Calculated properties

ZrAuCu4 in F-43m, cubic, +1.6% biaxial strain in the (111) plane; r²SCAN (remark: without LO-TO splitting); highest-frequency Γ mode without LO–TO splitting 317 cm⁻¹
CaCuB in P-6m2, hexagonal; N12 (remark: doubtful: it relaxed to a cell whose proportions differ from the given one's by over 8%); minimum optical phonon frequency ω_min at the Γ point (imaginary modes negative) 189.3 cm⁻¹
K2CuI in Cmcm, orthorhombic; HSE06; calculated band gap 0.00 eV
PdSeO3 in P21/m; rVV10; atomic volume 15.4 Å^3/atom; vs lab value: volume 15.14 Å³/atom (193 K, diffraction)